Computed values

crystal; space group; case; experimental value; theory; remark; result
RhSn4; Ccce; -; -; DFT (LDA); -; density of electronic states g(E) within roughly 0.2 eV on either side of the Fermi level 0.359 states/eV per atom
Ti₄CrAlN₂; P-6m2, #187; neutral Cr on the Al site (CrAl), simulation box of 32 atoms; -; DFT-PBEsol; doubtful; net magnetic moment of the simulation cell (spin only) 11.04 μ_B
WCu4Al3; P4/mmm; (110) surface, 9.7 Å film; -; SOGGA; doubtful; density of electronic states g(E) within roughly 0.2 eV on either side of the Fermi level 0.286 states/eV per atom
Pt₃Au₁₂Ag; P4/mmm, #123; Au-site Zn (ZnAu) (site 4 of 5), 1 out of 24; -; DFT-PBEsol; -; density of electronic states g(E) within roughly 0.4 eV on either side of the Fermi level 0.336 states/eV per atom
In₃S; R-3m, #166; -; -; DFT-r2SCAN; -; atomic volume 25.3 Å^3/atom
LaYCu2; Fm-3m; Au substituting for Cu, 1 in 16; -; r2SCAN+rVV10+SOC; -; density of electronic states g(E) within roughly 0.4 eV on either side of the Fermi level 0.744 states/eV per atom
Au₂In₂BiSb; P-4m2, #115; -; -; DFT-r2SCAN; -; "cell length a 4.780 angstrom; c lattice constant 6.770 angstrom"
MgAg2SiTeS3; Cm; -; -; DFT-r2SCAN; -; me* 0.23 m_e
Ni7In3; C2/m; (100) surface, 6.5 Å film; -; r2SCAN+rVV10; -; density of electronic states g(E) within roughly 0.2 eV on either side of the Fermi level 1.076 states/eV per atom
Mo₂S₃Te; P2/m, #10; two-dimensional (2D) nanosheet, 3-layer slab; -; rVV10; doubtful; CBM depth below vacuum 4.98 eV
Pd₃In; Pm-3m, #221; Pd-site Pb (PbPd), 1 out of 24; -; DFT (LDA); -; density of electronic states g(E) within roughly 0.4 eV on either side of the Fermi level 0.531 states/eV per atom
Zr₄S₇Se; Cm, #8; two-dimensional (2D) nanosheet, 2-layer slab; -; TASK; -; directionally averaged hole effective mass (harmonic mean) 0.300 m_e
GaSn₂Sb(110) surface; I-42d, #122; d_slab = 9.0 Å; -; optB88-vdW; -; workfunction 4.26 eV
In₄N₂PAs; P-42m, #111; P-site Si (SiP), 1 out of 4; -; SCAN+rVV10; doubtful; "net magnetic moment of the simulation cell (spin only) 0.256 μ_B; maximum atom-resolved spin moment 0.042 μ_B"
wolframite-type GaTaO₄; P2/c, #13; -; band gap = 4.61 eV (powder, diffuse reflectance); r2SCAN+rVV10; -; "calculated maximum gap around the Fermi energy 4.105 eV; calculated HOMO-LUMO gap 4.105 eV"
In₂GaBSb₄; Pm, #6; -; -; DFT-HSE06; -; calculated band gap 0.00 eV
Ga₆AlN₇; Cm, #8; neutral missing Ga atom (VGa) (site 3 of 6), 28-atom supercell, referenced to the pure elements; -; DFT-r2SCAN; -; E_form 7.37 eV
2H-WS2; P63/mmc; -; band gap = 1.35 eV (layer-type); vdW-DF-cx; -; "calculated maximum gap around the Fermi energy 0.993 eV; calculated HOMO-LUMO gap 0.993 eV"
TiVO₄(110) surface; I4₁md, #109; d_slab = 11.4 Å; -; DFT-r2SCAN; -; "average nearest-neighbour interatomic distance 1.823 angstrom; slab thickness d between the centres of the outermost atoms 11.01 angstrom; shortest interatomic distance 1.724 angstrom"
YSc₂S₃; P-3m1, #164; -; -; SevenNet-0 (machine-learned potential); -; lowest zone-center optical phonon frequency (negative if imaginary) 99.94 1/cm
MoPtNi₂; I4/mmm, #139; -; -; mBEEF; doubtful: it includes the strain energy of another functional's geometry; ΔHf -0.15 eV/atom
Sc₄Ni₂ZnGa; R-3m, #166; -; -; DFT-PBEsol; -; "single-crystal elastic constant C33 173.3 GPa; single-crystal elastic constant C44 40.42 GPa; Voigt-Reuss-Hill Poisson ratio ν_VRH 0.313; polycrystalline longitudinal elastic wave velocity vl 5.453 km s⁻¹; transverse wave speed cT in a polycrystalline solid 2.845 km s⁻¹; elastic Debye temperature θD 371.1 K"
KCdSbCl₆; P312, #149; -; -; MS2; -; "calculated maximum gap around the Fermi energy 3.618 eV; calculated HOMO-LUMO gap 3.618 eV"
Sr₂AgO₂Br(11-20) surface; R-3m, #166; d_slab = 6.0 Å; -; DFT-r2SCAN; -; CBM depth below vacuum 1.56 eV